Computed values

Q: What does vdW-DF3-opt1 give for Mg3BN3 (P4/mmm, #123)?
A: The softest optical mode frequency at q = 0 (negative if unstable) is 140.9 cm⁻¹.

Task: estimate the PET-OMat-S (machine-learned potential) result for Ga4HgSb4Te (R3m, #160) (uniaxial strain ∥ [11-20]: -2%) (remark: without LO-TO splitting).
Answer: maximum zone-center phonon frequency (no LO-TO splitting) 211 cm⁻¹

Q: What does DFT-HSE06 give for β-NbNO?
A: The cell volume per atom is 10.6 Å3/atom.
In experiments on it, the volume is 10.65 Å³/atom (diffraction).

Q: What does HSE06+BSE give for B5N4Sb (I-4, #82)?
A: The refractive index at 589 nm including excitonic effects is 2.655.

Task: estimate the DFT (LDA) result for ordered Hg0.25Zn0.75Se (R3m, #160).
Answer: cell volume per atom 23.3 Å3/atom

Q: What does PET-OMAD-S (machine-learned potential) give for MoGeSi (Fdd2, #43)?
A: The formation energy is -0.34 eV/atom.

Task: estimate the DFT-PBEsol result for MgBaAsBr (P4/nmm, #129).
Answer: formation energy -1.38 eV/atom

Task: estimate the MACE-MPA-0 (machine-learned potential) result for Ga2RhMg3 (Immm, #71) (uniaxial strain ∥ [100]: -1%) (remark: doubtful: it relaxed to a cell whose proportions differ from the given one's by over 8%; without LO-TO splitting).
Answer: maximum zone-center phonon frequency (no LO-TO splitting) 274 cm⁻¹

Q: What does HISS give for ordered Sc2S2Te0.5Se0.5 (Imm2, #44)?
A: The calculated E_g^dir is 2.840 eV.

Task: estimate the PET-OMat-S (machine-learned potential) result for VTi3O6 (R3, #146).
Answer: G_Hill 68.42 GPa, Young's modulus E in the Hill approximation 182.9 GPa, ω_max(Γ) of the simulation cell 523.9 cm⁻¹, ΔE_mix vs. R-3c V2O3 and R-3c Ti2O3 -40.14 meV/atom, ν_VRH 0.337 and speed of sound (longitudinal, polycrystalline) 7.857 km s⁻¹

Task: estimate the PET-OMat-S (machine-learned potential) result for NbZrSi2 (P2_1/m, #11) (remark: without LO-TO splitting).
Answer: maximum zone-center phonon frequency (no LO-TO splitting) 417 cm⁻¹

Q: What does PET-MAD-S 1.6+D3(BJ) (machine-learned potential) give for GaRb3F6 (P-1, #2)?
A: The formation energy is -3.10 eV/atom.

Task: estimate the rigid-ion Morse (force field) result for alpha-quartz SiO2 (P3221) (+6.75% shear strain between [1-100] and [0001]) (remark: without LO-TO splitting).
Answer: maximum zone-center phonon frequency (no LO-TO splitting) 1074 cm⁻¹
Measurements on unstrained SiO2 (P3221) find a highest zone-centre phonon of 1157 cm⁻¹ (1.5 K, infrared reflectivity fit).

Q: What does r²SCAN+D3(BJ) give for V2Ca2O7 (P-1, #2) ([010] axis strained by +3%, remaining dimensions unchanged)?
A: The average electronic part of the relative permittivity is 3.717 and the directionally averaged long-wavelength refractive index is 1.928.

Q: What does DFT-r2SCAN give for ZnLi2Br4 (P-42m, #111) (remark: without LO-TO splitting)?
A: The maximum zone-center phonon frequency (no LO-TO splitting) is 333 cm⁻¹.

Q: What does DFT-PBEsol give for NbW2C2Si (Cm, #8) (remark: doubtful)?
A: The ρ(300 K) is 113.8 uOhm cm.